First-principles data

Mo3ReS8 [P-6m2], under biaxial strain of -1.2% in the (0001) plane / r2SCAN+D3(BJ) / electronic DOS in a window of about ±0.4 eV centered on the Fermi energy: 0.242 states/eV per atom / E_strained − E_unstrained: 3.293 meV atom⁻¹ / average in-plane stress (tensile positive): -2.558 GPa
NbS2Se2Sn [P2/m], under biaxial strain of -2.4% in the (100) plane / PBE+D3(BJ) / computed bandgap energy: 0.00 eV
CoFe3Ni8 [P2/m] / GGA-PBE / magnetic moment: 1.22 μB per atom
B2 RuZr [Pm-3m], at 20 gigapascals / GGA-PBEsol / volume: 15.5 Å³/atom; vs experiment: RuZr (Pm-3m) at ambient pressure: volume 17.21 Å³/atom (diffraction)
Li2MnMo3O8 [P63mc] / MACE-MPA-0 (machine-learned potential) (remark: doubtful: it relaxed to a cell whose proportions differ from the given one's by over 8%) / C44: 16.04 GPa / Poisson's ratio (Hill): 0.368 / longitudinal wave speed cL in a polycrystal: 5.403 km/s / vt (polycrystal): 2.466 km/s / θD from the mean sound velocity: 356.6 K
O6PbSrTi2 [Fm-3m], same cell size and shape as SrCaTi2O6 / HSE06 / computed smallest valence-to-conduction band gap at the same k-point: 3.497 eV
D022 NbPd3 [I4/mmm], (100) biaxial strain, ε∥ = +1.6%, ε⊥ = 0 / r²SCAN / computed bandgap energy: 0.00 eV
O3RuSr [Imma] / HSE03 / computed bandgap energy: 0.00 eV; vs experiment: O3RuSr (Pnma): band gap 0 eV (a metal, no gap)
In2Ga4Se3S3, sheet, +6% uniaxial strain along a shortest lattice vector, other dimensions held / GGA-PBE (remark: doubtful) / directionally averaged hole effective mass (harmonic mean): 3.780 m_0
Ag2NbO6Os [R-3] / MACE-MPA-0 (machine-learned potential) / K0: 169 GPa
wurtzite ZnS [P63mc], +1% uniaxial strain along [0001] / GGA-PBE / lowest q = 0 optical phonon frequency ν_opt (minus sign if imaginary): 68.14 1/cm / average ε∞: 5.856 / static refractive index n(0) averaged over directions: 2.420; vs experiment: unstrained ZnS (F-43m): refractive index 2.34 (at 671 nm); unstrained ZnS (ZnS type): electronic permittivity 5.07
BiIn2Se4 [P4/nnc] / MS2 / directionally averaged hole effective mass (harmonic mean): 1.499 m_0
InGaBSb3 [P3m1] / GGA-PBEsol / mass density: 5.805 g/cm^3 / avg. NN distance rNN: 2.500 angstrom / cell parameter a: 4.186 angstrom / unit-cell parameter c: 10.57 angstrom / average Sb-site bond length (first coordination sphere): 2.573 angstrom
VS2, sheet, on the lattice of VSe2 / r²SCAN / IP: 5.76 eV
AsBrZn2 [R3m], sheared by +1.5% between the [0001] and [1-100] axes / LDA / E_strained − E_unstrained: 0.149 meV atom⁻¹ / tangential stress: 0.133 GPa
Al2IrLi [Fm-3m] / GGA-PBEsol / volume: 13.4 Å³/atom; vs experiment: volume 13.54 Å³/atom (diffraction)